Calculated properties

[r²SCAN] spinel Lu2MgS4: volume = 23.4 Å³ per atom [measured: volume 23.44 Å³/atom (diffraction)]
[r²SCAN] YAP (YAlO3), temperature: 600: lattice thermal conductivity in its best direction at 600 K by the Boltzmann equation in r2SCAN = 6.15 W/(m K), mean lattice thermal conductivity with one isotope of each element at 600 K by the Boltzmann equation in r2SCAN = 5.66 W/(m K), share of the heat-carrying phonons' scattering that is by four-phonon collisions at 600 K by the Boltzmann equation in r2SCAN = 7.0 %, free path beyond which half of the heat is carried at 600 K by the Boltzmann equation in r2SCAN = 26.3 nm, lattice thermal conductivity along a at 600 K by the Boltzmann equation in r2SCAN = 5.77 W/(m K), lattice thermal conductivity along b at 600 K by the Boltzmann equation in r2SCAN = 5.02 W/(m K)
[Boltzmann equation in r2SCAN+rVV10] In2TeSe in P-6m2: share of the lattice thermal conductivity that is tunnelling between modes at 300 K by the Boltzmann equation in r2SCAN = 1.00 %, ratio of the best direction's lattice thermal conductivity to the worst's at 300 K by the Boltzmann equation in r2SCAN = 11.25, lattice thermal conductivity in its worst direction at 300 K by the Boltzmann equation in r2SCAN = 0.68 W/(m K), mean width of the phonons, as a share of their frequency, at 300 K by the Boltzmann equation in r2SCAN = 1.00 %, mean lattice thermal conductivity at 300 K by the Boltzmann equation in r2SCAN = 5.36 W/(m K)
[r²SCAN] sodium zinc selenide (Na2Zn2Se3) in C2/c: calculated Kane energy of the transition across the least direct gap = 3.19 eV
[HSE06] Zn2Si3O8 in P4332: calculated least direct gap = 6.21 eV
[r²SCAN] palladium indium germanide (Pd4InGe) in Pmc21, (011) facet: surface energy = 1.32 J/m²
[r2SCAN+rVV10] silver tantalum selenide (Ag3TaSe4) in P-43m, (311) facet (remark: may be polar): surface energy = 0.57 J/m²
[PBEsol, for the best-conducting or the mean polarisation] TaNbC2 in R-3m, wavelength: 555, thickness: 200 (remark: above a zero of ε1 at 2.41 eV that is too damped to count): energy of the lowest plasmon for the best-conducting or the mean polarisation = 10.37 eV
[r²SCAN] calcium magnesium phosphide (CaMg2P2) in P-3m1, (10-12) facet: surface energy = 0.88 J/m²
[r2SCAN+DMFT at 600 K with a fixed double counting] intermetallic Ho2MgFe3 in R-3m: resistivity's change with a tenth of the assumed scattering rate = 21 %, paramagnet's electronic thermal conductivity at 600 K by DMFT = 13.5 W/(m K)
[r²SCAN] lanthanum lutetium sulfide (LaLuS3) in Pnma: energy of formation = -2.44 eV per atom
[r²SCAN] La2SiP in Cmcm, (010) surface: surface energy = 0.72 J/m²